First-principles data

We ran G0W0@r2SCAN on Li₆KAsSe₂ (space group R3̄m, No. 166) (start: r²SCAN) and found that its lowest direct Eg^QP (G0W0 from r2SCAN) is 3.33 eV and its lowest direct bandgap relative to the fundamental bandgap (one-shot GW from r2SCAN) is 0.04 eV.

We ran r²SCAN on NiSc₃Si₅ (space group Cmmm, No. 65) and found that its theoretical electronic band gap is 0.00 eV.

We ran r2SCAN+rVV10 on TlRbSe (space group P3m1, No. 156) and found that its formation energy from the elements is -0.84 eV per atom.

We ran HSE on TlRbCsCl₃ (space group I4/mmm, No. 139) and found that its theoretical direct gap Eg^dir is 4.96 eV.

When In₃Mg (space group Pm3̄m, No. 221) is calculated with r²SCAN, the magnetic moment per atom is 0.00 μ_B/atom.

We ran HSE on AlNa₃As₂ (space group Ibam, No. 72) and found that its theoretical direct gap Eg^dir is 1.77 eV.

We ran r2SCAN+U on BiCe₃O₄Cl₄ (space group Pmm2, No. 25) and found that its density ρ is 6.04 g/cm^3 and its formation energy ΔEcp relative to the most competing phases is -4 meV atom⁻¹.

We ran PBE0 on Pb₁₁Ba₅F₃₂ (space group Pm, No. 6) and found that its theoretical electronic band gap is 6.46 eV.

When α-calcium pentafluoroaluminate is calculated with HSE, the theoretical direct gap Eg^dir is 9.63 eV.

When MoVKO₆ (space group Cm, No. 8) is calculated with r2SCAN+rVV10, the B0 is 56 GPa.

When SnTiS₃ (space group Pnma, No. 62) is calculated with HSE, the theoretical electronic band gap is 0.00 eV.

We ran r²SCAN on Sr2Ag2InH4 (space group Immm) and found that its density ρ is 5.36 g/cm^3, its E_coh per atom is 2.65 eV per atom and its Fermi-level density of states is 0.277 per eV per atom.

When Ga₂Be₂Li₃F₁₃ (space group P3, No. 143) is calculated with r²SCAN, the formation energy from the elements is -3.12 eV per atom.

We ran r²SCAN on TaTi₂C₂ (space group Cm, No. 8) and found that its volume is 12.4 Å³ per atom.

When Cs4RbBr5 (space group P4/mmm) is calculated with HSEsol, the volume is 37.5 Å³ per atom.

When Sr2HgSn (space group Fm-3m) is calculated with r²SCAN, the volume is 32.7 Å³ per atom.

When beta-chromium(III) phosphate (double counting: following, kelvin: 600) is calculated with PBEsol+DMFT at 600 K, paramagnetic, the Eg (DMFT, paramagnetic) is 2.8 eV, the largest dynamically screened local magnetic moment along a single axis in the paramagnetic phase (DMFT) is 3.0 Bohr magnetons and the maximum root-mean-square z component of the instantaneous local moment in DMFT is 3.08 Bohr magnetons.

When Al₂ZnNi₃ (space group P3̄m1, No. 164) (spin polarization neglected) is calculated with r²SCAN, the formation energy from the elements is -0.53 eV per atom.

We ran r2SCAN+rVV10 on cubic perovskite MgAgF₃ (space group Pm3̄m, No. 221) and found that its magnetic moment per atom is 0.00 μ_B/atom.

We ran r2SCAN+rVV10 on CsCl-type sodium fluoride and found that its theoretical electronic band gap is 7.11 eV. Experiment gives NaF (Fm-3m) a band gap of 11.0 eV.

We ran r²SCAN on Rh₂MgH₅ (space group I4mm, No. 107) and found that its formation energy from the elements is -0.12 eV per atom.

When magnesium tantalate (MgTa₂O₆) (space group P4₂/mnm, No. 136) is calculated with GGA-PBE, the theoretical direct gap Eg^dir is 2.94 eV. When it is measured, the band gap is 4.28 eV (absorption edge in optical transmission).

When PdNiK₂Cl₆ (space group Fm3̄m, No. 225) is calculated with r2SCAN+U+rVV10, the formation energy from the elements is -1.37 eV per atom.

When BiRhPr (space group Pnma, No. 62) is calculated with GGA-PBE, the volume is 24.5 Å³ per atom.